First-principles data

MgCd2SSe2 [P-3m1] | r2SCAN meta-GGA | lowest zone-centre optic mode frequency (negative when imaginary) 66.33 cm^-1
layered perovskite distrontium ruthenate, (001) plane strained biaxially by -2.4% | DFT (PBE) | cell volume per atom 13 Å3/atom; vs experimental value: unstrained Sr2RuO4 (I4/mmm): volume 13.64 Å³/atom (diffraction)